Calculated properties

| Compound | Symmetry | System | experimental value | Theory | Remark | Result |
|---|---|---|---|---|---|---|
| zinc blende gallium nitride | - | at 8 GPa | GaN (cubic, F-43m) at ambient pressure: a = 4.5 Å; GaN (zincblende, F-43m) at ambient pressure: density = 6.095 g/cm³ | DFT (r2SCAN) | - | unit cell dimension a 4.450 Å; D_calc 6.310 g/cc; average nearest-neighbor distance 1.927 Å; shortest Ga–X distance (X in the first shell) 1.927 Å; longest Ga–neighbour distance in the first coordination sphere 1.927 Å; (V − V0)/V0 -3.688 % |
| chromia | R-3c | - | a = 4.961, c = 13.599 Å, density = 5.25 g/cm³ (corundum) | DFT (r2SCAN) | not the ground state | unit cell dimension a 4.996 Å; lattice constant c 13.52 Å; D_calc 5.181 g/cc; average nearest-neighbor distance 1.970 Å |
| silver plumbite | C2/c | -1.2% biaxial strain in the (010) plane | Ag2PbO2 (C2/c): b = 8.704 Å (crystal structure refinement, on the paper's own axes) | DFT (r2SCAN) | - | unit cell dimension a 8.564 Å; b-axis length 9.071 Å; lattice constant c 6.012 Å; D_calc 8.600 g/cc; average nearest-neighbor distance 2.116 Å; shortest Ag–X distance (X in the first shell) 2.084 Å |
| TaW2Ti | Imm2 | - | - | DFT (r2SCAN) | - | unit cell dimension a 3.193 Å; b-axis length 4.530 Å; lattice constant c 9.115 Å; D_calc 15.03 g/cc; average nearest-neighbor distance 2.720 Å; average distance d_avg from Ta to the 14 nearest atoms 2.964 Å |
| zirconium palladium oxide ZrPd2O6 | P-31m | -1% uniaxial strain along [1-100] | - | DFT (r2SCAN) | - | unit cell dimension a 5.057 Å; lattice constant c 4.556 Å; D_calc 6.545 g/cc; average nearest-neighbor distance 1.999 Å; shortest Pd–X distance (X in the first shell) 1.985 Å; longest Pd–neighbour distance in the first coordination sphere 1.988 Å |
| cesium potassium zirconium fluoride CsKZrF6 | P312 | - | - | DFT (r2SCAN) | - | unit cell dimension a 6.448 Å; D_calc 3.005 g/cc; average nearest-neighbor distance 2.200 Å |
| ordered Sn0.75Si0.25O2 | P-4m2 | at 2.5 GPa | - | hybrid DFT (HSE06) | - | unit cell dimension a 3.853 Å; lattice constant c 9.831 Å; D_calc 5.826 g/cc; average nearest-neighbor distance 1.919 Å; average of the 6 shortest interatomic distances from the Si site 1.863 Å |
| In4N2PAs | I-4 | - | - | DFT (r2SCAN) | - | unit cell dimension a 5.529 Å; lattice constant c 10.76 Å; D_calc 5.990 g/cc; average nearest-neighbor distance 2.291 Å; average distance d_avg from In to the 2 nearest atoms 2.196 Å |